Mg2AuAlTe4 (magnesium gold aluminum telluride) in I-42m, tetragonal by DD-PBE0 → calculated min. direct gap 2.011 eV
NaLiTeO4 in I-4, tetragonal, +1.6% axial strain in the [110] direction by PET-OMAD-S (machine-learned potential) → strain-induced change in total energy 0.468 meV per atom, uniaxial stress σ (positive in tension) 0.522 GPa
ordered Ba0.5Sr0.5SeO3 in R-3, rhombohedral by HSE06 → formation enthalpy -1.85 eV/atom
Li2BaSe2 in P-3m1, on the lattice of Li2BaS2 by PBE0 → calculated VBM–CBM gap 3.97 eV
Mo2Zn intermetallic in P-3m1, trigonal by PBEsol → compression modulus 219 GPa
PdCu3 intermetallic in I4/mmm, tetragonal by PBEsol → phonon resistivity ρ_ph perpendicular to c at T = 300 K 2.281 uOhm cm, phonon-induced electrical resistivity in the c direction at 300 K 1.923 uOhm cm, total EPC strength λ 0.098, electronic mean free path ℓ at 300 K 41.38 nm
ordered CaCdSi0.75Ge0.25 in I4mm, tetragonal by r²SCAN+D3(BJ)-ATM (remark: doubtful) → electronic density of states near the Fermi level (within about 0.4 eV) 0.185 states/eV per atom
ordered HgSe0.5S0.5 in P-4m2, tetragonal by AM05 (remark: doubtful: it includes the strain energy of another functional's geometry) → ΔH_mix relative to HgSe (F-43m) and HgS (F-43m) 5.101 meV per atom
Cs3OI in Pm-3m, cubic, lattice parameters set to Rb3OI values by HISS+SOC → calculated VBM–CBM gap 2.12 eV
In2PSb in I-42d by HSE06 → unit cell dimension a 6.229 Å, lattice parameter c 12.36 Å, volumetric mass density 5.295 g/cm³, average nearest-neighbor distance ⟨d_NN⟩ 2.636 Å, average distance from In to its 4 nearest neighbors 2.696 Å
SrZrP2O8 in P-3m1 by PBEsol → formation enthalpy -2.91 eV/atom
HfSnSSe3 in P3m1, trigonal by rev-vdW-DF2 → volume per atom 24.9 A^3/atom
Ba3SrAsSbBr2 in Pm, monoclinic by PET-MAD-S 1.6 (machine-learned potential) → speed of sound (shear waves, polycrystal) 1.850 km s⁻¹, Debye temperature derived from elastic moduli 179.4 K
Pd5Ni intermetallic in P4/mmm, tetragonal by AM05 → electronic density of states near the Fermi level (within about 0.2 eV) 1.799 states/eV per atom, spin polarization ratio near the Fermi energy -33.79 %, maximum atom-resolved spin moment 0.865 μB
YC2 in P6/mmm by HSE06 → calculated VBM–CBM gap 0.00 eV [observed: YC2 (CaC2 type (C11a), body-centred tetragonal, I4/mmm): band gap 0 eV (a metal, no gap)]
Sr2RhAg in P4/mmm by PET-OMAD-S (machine-learned potential) → softest optical mode frequency at q = 0 (negative if unstable) 77.86 cm-1
PtS2 (platinum sulfide) in R-3m, rhombohedral, -3.6% (0001) biaxial strain by GW (G₀W₀@PBE) → calculated VBM–CBM gap 1.38 eV [observed: unstrained PtS2 (P-3m1): band gap 0.95 eV (layer-type structure)]
Zr4Co4ZnAg in C2/m by r2SCAN → formation enthalpy -0.18 eV/atom
RbCsMgBr2Cl2 in I4mm by TASK → direction-averaged hole mass m_h (harmonic mean) 2.277 m0
ordered Ga0.75Al0.25P0.5As0.5 in P3m1, trigonal, +1.6% axial strain in the [1-100] direction by MACE-MPA-0 (machine-learned potential) → volume per atom 22.4 A^3/atom
Sr2Sc2O5 in C2/m, on the lattice of Ba2Sc2O5 by PBEsol (remark: without LO-TO splitting) → maximum zone-center phonon frequency (no LO-TO splitting) 580 cm-1
Li2NbSbO6 in R-3, rhombohedral, lattice parameters set to Li2NbBiO6 values by r2SCAN → calculated min. direct gap 3.457 eV
LiK2AgO2 (lithium potassium silver oxide) in I4/mmm, tetragonal by r2SCAN → calculated min. direct gap 2.250 eV
BaCuIn5 intermetallic in P4/mmm, tetragonal by r2SCAN → formation enthalpy -0.21 eV/atom
In5N2PAs2 in R3m, rhombohedral by r²SCAN+SOC → calculated VBM–CBM gap 0.00 eV
MgMo2Au3 intermetallic in P4/mmm, tetragonal by SevenNet-l3i5 (machine-learned potential) → softest optical mode frequency at q = 0 (negative if unstable) 48.28 cm-1
ZnSnF6 (zinc tin fluoride) in Fm-3m, cubic by r2SCAN → volume per atom 15.7 A^3/atom [observed: ZnSnF6 (R-3): volume 13.55 Å³/atom (diffraction)]
L10 VPt, (100)-plane biaxial strain: +4.5%, cell clamped out of plane by MEAM (force field) (remark: without LO-TO splitting) → maximum zone-center phonon frequency (no LO-TO splitting) 420 cm-1
TiTaRuAl in Pmmm by PET-MAD-S 1.6 (machine-learned potential) (remark: doubtful: it relaxed to a cell whose proportions differ from the given one's by over 8%) → Voigt–Reuss–Hill shear modulus 70.97 GPa, polycrystalline Young's modulus (Hill) 186.9 GPa, Poisson's ratio (Voigt–Reuss–Hill average) 0.317, longitudinal wave speed c_L in a polycrystal 5.235 km s⁻¹, speed of sound (shear waves, polycrystal) 2.711 km s⁻¹, Debye temperature derived from elastic moduli 363.6 K
SrIr2O6 in P-31m, +1.8% shear strain between [11-20] and [1-100] by HSE06 → maximum atom-resolved spin moment 0.001 μB
NiSnF6 (nickel tin fluoride) in R-3, rhombohedral, -2% axial strain in the [0001] direction by vdW-DF-C09 (remark: doubtful: it relaxed to a cell whose proportions differ from the given one's by over 8%; without LO-TO splitting) → maximum zone-center phonon frequency (no LO-TO splitting) 544 cm-1
SrCuZn2In intermetallic in Imm2, orthorhombic by AM05 → volume per atom 20.7 A^3/atom